Computed values

Task: estimate the HSE06 result for Na2GeP2 (space group Ibam).
Answer: theoretical lowest direct bandgap 1.71 eV

Q: What does HSE06 give for La2O2Te (space group I4/mmm)?
A: The theoretical lowest direct bandgap is 3.06 eV, the ρ is 6.52 g cm⁻³ and the E_hull (compound itself excluded from the hull) is -206 meV/atom.

Task: estimate the HSE06 result for Y2ScN3 (space group P-3m1).
Answer: theoretical lowest direct bandgap 1.63 eV

Task: estimate the HSE06 result for AgCuCdSiS4 (space group I-4).
Answer: theoretical lowest direct bandgap 2.13 eV

Task: estimate the HSE06 result for Pm2Se3 (space group Pnma) (remark: 4f levels left out).
Answer: theoretical lowest direct bandgap 0.93 eV

Task: estimate the HSE06 result for BiSbTe3 (space group P21/m).
Answer: theoretical lowest direct bandgap 0.66 eV

Q: What does HSE06 give for Sr3AlO4F (space group I4/mcm)?
A: The theoretical lowest direct bandgap is 6.42 eV.

Task: estimate the HSE06 result for melilite-type Ba2ZnGe2O7.
Answer: theoretical lowest direct bandgap 5.19 eV, ρ 5.06 g cm⁻³ and E_hull (compound itself excluded from the hull) -20 meV/atom

Task: estimate the HSE06 result for K5AuCl4 (space group C2/m).
Answer: theoretical lowest direct bandgap 3.96 eV

Q: What does HSE06 give for Sr4PtO6 (space group R-3c)?
A: The theoretical lowest direct bandgap is 3.97 eV.

Q: What does HSE06 give for ordered Mg0.75Hg0.25O (space group Pmn21)?
A: The theoretical lowest direct bandgap is 2.66 eV.

Task: estimate the HSE06 result for LaBiSe3 (space group Cmcm).
Answer: theoretical lowest direct bandgap 1.39 eV

Task: estimate the HSE06 result for inverse spinel Cd2SnO4 (space group Imma).
Answer: theoretical lowest direct bandgap 1.91 eV, theoretical band gap including spin-orbit coupling 1.88 eV, ρ 6.92 g cm⁻³ and E_hull (compound itself excluded from the hull) 22 meV/atom

Q: What does HSE06 give for Sc2S3 (space group Fddd)?
A: The theoretical lowest direct bandgap is 1.95 eV.
In the lab, it shows an optical gap of 2.53 eV (at an unstated temperature, by diffuse reflectance, on a powder).

Task: estimate the r²SCAN result for CuZn3InS5 (space group P1).
Answer: theoretical lowest direct bandgap 1.31 eV

Task: estimate the r2SCANh result for Sr7W4O19 (space group C2/m).
Answer: theoretical lowest direct bandgap 4.08 eV, theoretical band gap including spin-orbit coupling 4.02 eV and ρ 6.95 g cm⁻³

Task: estimate the HSE06 result for AgCuZnSnTe4 (space group I-4).
Answer: theoretical lowest direct bandgap 0.63 eV

Q: What does HSE06 give for TiSnO4 (space group Cmmm)?
A: The theoretical lowest direct bandgap is 3.43 eV and the theoretical band gap including spin-orbit coupling is 3.43 eV.

Q: What does HSE06 give for Ag5BiO4 (space group P21/c)?
A: The theoretical lowest direct bandgap is 2.69 eV, the ρ is 7.91 g cm⁻³ and the E_hull (compound itself excluded from the hull) is 5 meV/atom.

Task: estimate the HSE06 result for CaIn2O4 (space group Fd-3m).
Answer: theoretical lowest direct bandgap 3.57 eV
In experiments on CaIn2O4 (Pnma), the band gap is 3.2 eV (powder, approximate, RuO2-loaded photocatalyst).

Q: What does HSE06 give for Fe2Ti2O7 (space group C2/m)?
A: The theoretical lowest direct bandgap is 3.70 eV, the ρ is 3.96 g cm⁻³ and the E_hull (compound itself excluded from the hull) is 69 meV/atom.

Task: estimate the HSEsol result for Ba3SeO6 (space group C2/m).
Answer: theoretical lowest direct bandgap 4.90 eV, theoretical band gap including spin-orbit coupling 4.76 eV, ρ 6.39 g cm⁻³ and E_hull (compound itself excluded from the hull) -19 meV/atom

Q: What does HSE06 give for In4Sb2S9 (space group P-3c1)?
A: The theoretical lowest direct bandgap is 1.54 eV.

Q: What does HSE06 give for InGaSnO5 (space group P2/m)?
A: The theoretical lowest direct bandgap is 3.26 eV.

Q: What does HSE06 give for Cs2Ce2Te5 (space group Cmce)?
A: The theoretical lowest direct bandgap is 0.77 eV.

Task: estimate the HSE06 result for AlN (space group Fm-3m).
Answer: theoretical lowest direct bandgap 7.35 eV, ρ 4.16 g cm⁻³ and E_hull (compound itself excluded from the hull) 145 meV/atom
Measurements on AlN (2H, P63mc) find a density of 3.26 g/cm³. Measurements on AlN (F-43m) find a smallest direct gap of 5.93 eV (film, spectroscopic ellipsometry).

Task: estimate the HSE06 result for LaCu3Se3 (space group P-31m).
Answer: theoretical lowest direct bandgap 2.13 eV, theoretical band gap including spin-orbit coupling 1.90 eV, ρ 6.24 g cm⁻³ and E_hull (compound itself excluded from the hull) -8 meV/atom

Task: estimate the r²SCAN result for Ca2CoTaO6 (space group P21/m).
Answer: theoretical lowest direct bandgap 1.01 eV

Task: estimate the HSE06 result for α-Mg2V2O7.
Answer: theoretical lowest direct bandgap 4.81 eV

Task: estimate the HSE06 result for ZnAlSbTe (space group Pmn21).
Answer: theoretical lowest direct bandgap 2.14 eV

Q: What does HSE06 give for SrY2O4 (space group Cmcm)?
A: The theoretical lowest direct bandgap is 4.76 eV.
In experiments on SrY2O4 (Pnma), the band gap is 6.1 eV (vacuum-ultraviolet reflectance).

Task: estimate the HSE06 result for Mg5OS4 (space group I-4m2).
Answer: theoretical lowest direct bandgap 4.53 eV